DFT results

According to DFT (PBEsol), rock-salt SnTe (Fm-3m) has a volume of 31.1 Å³ per atom. Experimentally, SnTe (Fm-3m) has a volume of 31.11 Å³/atom (diffraction).

According to DFT (PBE), α-calcium (+2% biaxial (111) strain at constant perpendicular cell length) has an electronic density of states near the Fermi level (within about 0.2 eV) of 1.195 states/eV per atom, a mean magnitude of the group velocity on the Fermi surface of 4.293 10⁵ m/s, a directionally averaged bare plasma frequency of 4.620 eV, an intraband plasma frequency ωp (E ∥ c) of 4.261 eV, an orientation-averaged ρλ product of 11.83 10⁻¹⁶ Ω m² and a (ρλ)_ab of 11.17 10⁻¹⁶ Ω m².

According to DFT (PBEsol), HgCdS2 (R3m) (remark: without LO-TO splitting) has a maximum zone-center phonon frequency (no LO-TO splitting) of 291 1/cm.

At the DFT (PBE) level, cooperite (platinum(II) sulfide) ((001) plane strained biaxially by -1%) shows a computed energy band gap of 0.34 eV. As measured, unstrained PtS (P42/mmc) has an optical gap of 0.8 eV (298 K).